Simulation summary

formula; symmetry; system; theory; volume [Å³ per atom]; experiment
YScIn2N4; P1; -; PBE; 13.1; -
orthorhombic SnSi₃Ge₄; Amm2, No. 38; -1.2% uniaxial strain along [010]; MACE-MPA-0 (machine-learned potential); 23.2; -
rhombohedral RuCo₂NiSi₈; R3m, No. 160; -; PBE; 13.5; -
PdAu5Al6; C2/m; -; PBEsol; 16.2; -
orthorhombic Zr₂MoRu₃Si₃; Amm2, No. 38; -2% uniaxial strain along [100]; PET-OMat-S (machine-learned potential); 15.3; -
tetragonal MgPd₅P; P4/mmm, No. 123; -; PBEsol; 14.8; -
tetragonal LaMnGa₂; P4/mmm, No. 123; -; PBEsol; 18.8; -
Sc4AlN5; R-3m; -; PBEsol; 10.6; -
cubic AgCu₂Pb; F4̄3m, No. 216; -; LDA; 16.0; -
orthorhombic VNCl; Cmmm, No. 65; -; PET-OMat-S (machine-learned potential); 13.8; -
monoclinic V₃CrO₈; C2/m, No. 12; -; PBE; 9.9; -
Ru5Rh; C2/m; +2.4% biaxial strain in the (001) plane; PET-OMat-S (machine-learned potential); 14.4; -
tetragonal Ga₂AlSb₃; I4̄m2, No. 119; -; PBE; 30.0; -
rock-salt PbTe; Fm-3m; +1% biaxial strain in the (001) plane; LDA; 32.7; unstrained PbTe (Fm-3m): volume = 29.18 Å³/atom (diffraction)
orthorhombic Sc₂PbSnO₆; Pmm2, No. 25; -; PBE; 16.9; -
LiAg2CrO3; P42/mnm; -; PBE+U; 13.8; -
face-centered cubic Cd; -; at 8 GPa; rSCAN; 19.5; Cd (P63/mmc) at ambient pressure: volume = 21.59 Å³/atom (diffraction)
clinoenstatite (MgSiO₃); -; -1.6% biaxial strain in the (010) plane; rigid-ion Morse (force field); 10.5; unstrained MgSiO3 (P21/c): volume = 10.61 Å³/atom (diffraction)
tetragonal VFe₂Sn; I4/mmm, No. 139; +1% biaxial strain in the (100) plane; SevenNet-l3i5 (machine-learned potential); 13.5; unstrained VFe2Sn (Fm-3m): volume = 13.23 Å³/atom (diffraction)
rhombohedral TiCoCl₆; R3, No. 146; -; rVV10; 22.8; -
fcc Ag; -; -; PBE; 17.8; volume = 17.06 Å³/atom (diffraction)
rhombohedral Sb₃AsSe₃; R3m, No. 160; +2.4% uniaxial strain along [1-100]; PET-OMAD-S+D3(BJ) (machine-learned potential); 26.3; -
tetragonal Ca₃Mn₄Pb₄; I4̄2m, No. 121; -; PBE; 24.8; -
trigonal MgZn₅O₆; P31m, No. 157; -1.5% biaxial strain in the (0001) plane; rigid-ion Morse (force field); 11.6; -